Calculated properties

At the r2SCAN level, LaPd2Ga (P63/mmc) shows a formation enthalpy of -0.87 eV per atom.
At the r2SCAN level, NiCuIn4 (P4/mmm) (at 1.5 GPa) shows a lattice constant a of 4.364 angstrom, a unit cell dimension c of 6.212 angstrom, a D_calc of 8.160 g cm⁻³, a mean nearest-neighbor separation of 2.664 angstrom, a shortest Cu–neighbor distance in the first coordination shell of 2.701 angstrom and a first-shell Cu bond distance (max.) of 2.701 angstrom.
At the r2SCAN level, ThCr2Si2-type SrRh2As2 shows a D_calc of 7.391 g cm⁻³, a mean nearest-neighbor separation of 2.620 angstrom, a lattice constant a of 4.038 angstrom, a unit cell dimension c of 12.21 angstrom and an average of the 4 shortest interatomic distances from the Rh site of 2.448 angstrom. As measured, it has a = 4.112, c = 11.431 Å (single crystal, single-crystal X-ray diffraction).
At the PBEsol level, K2NbBiO6 (Fm-3m) shows a Hill-averaged Poisson ratio of 0.229, a longitudinal sound speed in the polycrystalline material of 6.901 km s⁻¹, a transverse sound velocity vt of the polycrystalline aggregate of 4.091 km s⁻¹ and an elastic-constant Debye temperature TD of 565.9 K.
At the PBEsol level, LuScIn2N4 (P2/m, #10) shows a formation enthalpy of -0.91 eV per atom.
At the PBEsol level, Pb2TiNbO6 (P4/mmm, #123) shows a compression modulus of 191 GPa.
At the PBEsol level, Sc3InYN5 (R3m, #160) (remark: doubtful) shows an average high-frequency dielectric constant of 10.67, an average lattice thermal conductivity at room temperature of 9.817 W/(m·K), a basal-plane (⊥ c) lattice thermal conductivity at room temperature of 11.20 W/(m·K), a c-axis phonon thermal conductivity κph at room temperature of 7.050 W/(m·K), a directionally averaged lattice thermal conductivity at room temperature without isotope scattering of 9.822 W/(m·K) and a long-wavelength index of refraction (isotropic average) of 3.266.
According to LDA, BaTiN2 (P4/nmm, #129) has a min. optical phonon freq. at Γ (imag. as negative) of 84.36 cm⁻¹.
At the PBEsol level, ordered In0.5Al0.5Sb (P-4m2, #115) ((001)-plane biaxial strain: -0.8%) shows an energy difference ΔE with respect to the unstrained lattice of 0.896 meV atom⁻¹ and an average in-plane normal stress (+ tensile, − compressive) of -0.565 GPa.
At the vdW-DF3-opt2 level, BaSi2 (P4332) (+1.5% uniaxial strain along [001]) shows a min. optical phonon freq. at Γ (imag. as negative) of 55.66 cm⁻¹.
At the optPBE-vdW level, Sc2SiGeTe6 (R3, #146) shows a mh* (harmonic average over directions) of 0.304 m0.
According to rigid-ion Morse (force field), BaZrO3 (I4/mcm) (+3% shear strain between [110] and [001]) (remark: doubtful) has an energy difference ΔE with respect to the unstrained lattice of 3.441 meV atom⁻¹ and a shear component of the stress tensor of 2.490 GPa.
At the vdW-DF3-opt1 level, NaAgLiSb (P63mc, #186) shows a min. optical phonon freq. at Γ (imag. as negative) of 42.61 cm⁻¹.
At the PBEsol level, SrMg3S4 (Cmmm) shows a conduction-band effective mass of 0.34 m0.
At the v2-sregTM level, TiV3C4 (Pmm2) shows a density of states N(E) averaged over approximately EF ± 0.2 eV of 0.559 states/eV per atom.
According to HSE12, TiW3CN3 (P-6m2, #187) has a density of states N(E) averaged over approximately EF ± 0.2 eV of 0.173 states/eV per atom.
At the PBEsol level, ScNiAl2 (P4/mmm, #123) shows a D_calc of 4.267 g cm⁻³, a mean nearest-neighbor separation of 2.746 angstrom, a Sc–neighbour distance averaged over the 8 closest atoms of 2.779 angstrom and a Ni–neighbour distance averaged over the 8 closest atoms of 2.779 angstrom.
According to r2SCAN, MgFe2SiP (I4mm, #107) has a formation enthalpy of -0.27 eV per atom.
According to HSE06, SrLiAs (P63/mmc, #194) (remark: without LO-TO splitting) has a highest phonon wavenumber at q = 0 (without LO–TO splitting) of 388 cm⁻¹.
At the PBEsol level, LiNiBr4 (I-4, #82) shows a V/N of 28.6 A^3/atom.
According to optB88-vdW, ScIn2S4 (Imma, #74) (remark: doubtful: it includes the strain energy of another functional's geometry) has a formation enthalpy of -1.14 eV per atom.
At the HSE06 level, Ag2B2SeTe3 (C2, #5) ((001)-plane biaxial strain: +1.5%) shows a calculated band gap of 1.85 eV.
At the r2SCAN+D3(BJ) level, 3R-MoSe2 (R3m) (+1.5% uniaxial strain along [11-20], other dimensions held) shows a min. optical phonon freq. at Γ (imag. as negative) of 168.9 cm⁻¹.
According to rev-vdW-DF2, GeSe2 (germanium(IV) selenide) (C222, #21) has a calculated band gap of 0.00 eV. Experimentally, GeSe2 (amorphous) has an optical gap of 2.25 eV.
According to r2SCAN, Ti2SiC MAX phase has a density of states N(E) averaged over approximately EF ± 0.2 eV of 0.379 states/eV per atom.
According to r2SCAN, ordered CdSe0.5Te0.5 (P3m1, #156) has a V/N of 32.0 A^3/atom.
According to PBEsol, Hf2MoSiC4 (P3m1) has a density of states N(E) averaged over approximately EF ± 0.2 eV of 0.280 states/eV per atom, an elastic stiffness c11 of 272.6 GPa, an elastic stiffness c12 of 128.0 GPa, an elastic stiffness c13 of 130.6 GPa, an elastic stiffness c33 of 352.5 GPa and an elastic stiffness c44 of -6.31 GPa.
At the LDA+SOC level, Mn3PtAs (P-4m2, #115) shows a total magnetic moment per atom of 0.00 μB per atom.
According to r2SCAN, FrCsPb2F6 (Fm-3m, #225) has a conduction-band effective mass of 0.43 m0.
At the r2SCAN+rVV10 level, TaFe4Pd (F-43m, #216) shows a density of states N(E) averaged over approximately EF ± 0.2 eV of 0.542 states/eV per atom, a spin polarization ratio near the Fermi energy of -25.31 % and a maximum site-projected spin moment of 2.565 Bohr magnetons.
According to r2SCAN+D4, K3Cu2AgC6 (C2/m) has a static dielectric constant κ of 5.9.
At the r2SCAN level, SrIn2SnO6 (R-3, #148) shows a formation enthalpy of -2.10 eV per atom.